compound & symmetry & system & method & remark & result & experiment \\
\hline
Al$_2$Se$_5$ & C2/m & uniaxial [010] strain of -1% & r²SCAN+rVV10 & - & E$_{strain}$ 0.779 meV per atom; stress along the uniaxial loading direction (positive for tension) -0.956 GPa & - \\
GeSb$_3$ & R-3m & - & r2SCAN & - & maximum phonon frequency at Γ (simulation cell) 166.6 1/cm & - \\
tetragonal WCaO$_4$ & - & -0.75% equibiaxial strain in (001) & r2SCAN & - & theoretical E$_g$^dir 4.604 eV & - \\
HgGa$_3$Ti$_4$ & I4/mmm & - & r2SCAN & - & E$_{form}$ -0.40 eV per atom & - \\
ZnCu$_2$SiS$_2$Te$_2$ & C2 & +1.5% equibiaxial strain in (001) & PBEsol & - & E$_{strain}$ 3.183 meV per atom; ⟨σ$_∥$⟩ (tension positive) 1.569 GPa & - \\
InKFr$_2$H$_2$F$_4$ & I4/mmm & constrained to the Fr$_2$KBiH$_2$F$_4$ lattice & DD-r²SCANH+SOC & - & theoretical E$_g$^dir 8.483 eV & - \\
ZrTa$_2$Mg & P4mm & constrained to the MgHf$_2$Zr lattice & PBEsol & - & density of states within about 0.2 eV of the Fermi energy 1.328 states/eV per atom; mean Fermi speed 2.124 10⁵ m/s; direction-averaged Drude plasma frequency 3.651 eV; ω$_p$ (basal plane) 4.125 eV; Drude plasma frequency for light polarized along c 2.443 eV; ρ × λ (directional average) 12.15 10⁻¹⁶ Ω m² & - \\
MnFe & Pm-3m & - & PBEsol & without LO-TO splitting & maximum zone-center phonon frequency (no LO-TO splitting) 260 1/cm & - \\
HgCdMgTe$_3$ & Cm & - & PBEsol & - & bulk elastic modulus 39 GPa & - \\
RhAsSe & P2$_1$3 & external pressure of 10 GPa & r²SCAN+rVV10 & - & mean atomic volume 16.6 Å³/atom & - \\
FePd7 & Fm-3m & - & PBEsol+SOC & - & density of states within about 0.2 eV of the Fermi energy 1.367 states/eV per atom; largest atomic spin magnetic moment 3.323 Bohr magnetons; max. abs. orbital moment on a single atom 0.080 Bohr magnetons & - \\
Bi$_2$SrS$_6$ & P-31m & uniaxial [1-100] strain of +1% & PBEsol & - & mean atomic volume 27.3 Å³/atom & - \\
Sc$_3$In$_2$P$_3$N$_2$ & C2/m & - & r²SCAN+D3(BJ) & - & density of states within about 0.4 eV of the Fermi energy 0.140 states/eV per atom & - \\
AlYSc$_2$O$_6$ & R-3 & - & HSE06+BSE & - & lowest direct exciton binding energy 0.907 eV; energy of the first bright exciton 5.441 eV; refractive index at λ = 589 nm from the Bethe–Salpeter equation 2.082 & - \\
CdRb$_2$I$_3$Cl & Immm & - & LDA & - & E$_{form}$ -1.60 eV per atom & - \\
HfCuAgSe$_3$ & Cmcm & - & PBEsol & - & ρ 8.222 g/cm³; mean nearest-neighbor separation 2.537 angstrom; unit-cell edge length a 3.742 angstrom; cell parameter along the b axis 12.74 angstrom; c-axis length 9.942 angstrom; ⟨d⟩ from the Ag site to its 12 NNs 3.147 angstrom & - \\
Cu$_7$Co & Fm-3m & - & r2SCAN & not the ground state; doubtful & mean atomic volume 11.5 Å³/atom & - \\
WKCsO$_2$F$_4$ & Cm & -1.5% equibiaxial strain in (001) & r²SCAN+D3(BJ)-ATM & - & mean electronic dielectric constant ε$_∞$ 2.483; n$_{avg}$ (long-wavelength limit, mean over directions) 1.576 & - \\
Co$_2$Ca$_2$BSi & Immm & -3% equibiaxial strain in (100) & LDA & doubtful & E$_{strain}$ 15.14 meV per atom & - \\
Nb$_4$Si$_3$GeS$_4$ & I-42m & - & rVV10 & - & density of states within about 0.4 eV of the Fermi energy 0.482 states/eV per atom & - \\
AlAgSe$_2$ & P-4m2 & +1.5% equibiaxial strain in (001) & HSE06 & - & theoretical bandgap energy 1.76 eV & unstrained AlAgSe2 (chalcopyrite, I-42d): band gap = 2.55 eV \\
ZrPbPtS6 & P3m1 & - & r²SCAN+rVV10 & - & frequency of the lowest Γ-point optical mode (negative values denote imaginary frequencies) 21.51 1/cm & - \\
ZnSr$_2$Te$_2$F$_2$ & P-4m2 & +3.6% equibiaxial strain in (100) & r2SCAN & - & E$_{strain}$ 18.88 meV per atom; ⟨σ$_∥$⟩ (tension positive) 3.320 GPa & - \\
4H-SiC & P63mc & +1% biaxial strain in the (10-10) plane & PBEsol & - & frequency of the lowest Γ-point optical mode (negative values denote imaginary frequencies) 186.9 1/cm; direction-averaged lattice contribution to the thermal conductivity at 300 K 357.7 W/m·K; κ$_L$ perpendicular to c at 300 K 383.9 W/m·K; lattice thermal conductivity in the c direction at 300 K 305.4 W/m·K; directionally averaged lattice thermal conductivity at 300 K without isotope scattering 400.1 W/m·K & SiC (4H, P63mc): thermal conductivity = 4.8 W/(cm K) (single crystal, 5e+15 carriers per cm³, in the basal plane, 298 K, n-type, steady-state temperature difference); unstrained SiC (4H, P63mc): thermal conductivity = 4.9 W/(cm K) (298 K, high purity), thermal conductivity = 324 W/(m K) (single crystal, along c, 300 K, semi-insulating) \\
ZnZr$_2$Mg & P4mm & - & PBEsol & - & ρ × λ (directional average) 13.06 10⁻¹⁶ Ω m²; basal-plane ρλ 10.44 10⁻¹⁶ Ω m²; ρλ figure of merit for c-axis transport 26.25 10⁻¹⁶ Ω m²; Poisson's ratio ν$_H$ in the Hill approximation 0.291; polycrystalline longitudinal sound velocity 4.734 km/s; shear sound speed (polycrystalline) 2.570 km/s & - \\
Lu2CrAuC & P4/mmm & at 4 GPa & HSE06 & - & frequency of the lowest Γ-point optical mode (negative values denote imaginary frequencies) 59.19 1/cm & - \\
Li$_2$H$_6$S$_3$O & Cm & - & r²SCAN+D3(BJ) & - & m$_e$* 0.60 m_e & - \\
Cu$_2$TeBr$_6$ & R-3 & uniaxial [1-100] strain of -2.4% & HSE06+D3 & - & theoretical bandgap energy 2.47 eV & - \\
rhombohedral TiBaO$_3$ & - & - & rigid-ion Morse (force field) & doubtful & mean atomic volume 12.8 Å³/atom & volume = 12.84 Å³/atom (diffraction) \\
AgTi$_2$B$_2$ & Cmmm & - & SevenNet-0 (machine-learned potential) & - & E$_{form}$ -0.59 eV per atom & - \\
HHgCl3 & P-1 & at 1.5 GPa & HSE06+D3 & - & mean atomic volume 23.4 Å³/atom & - \\
CoNi3Si8 & Cmmm & - & r2SCAN & - & total EPC strength λ 0.153; electron MFP at 300 K 33.47 nm & - \\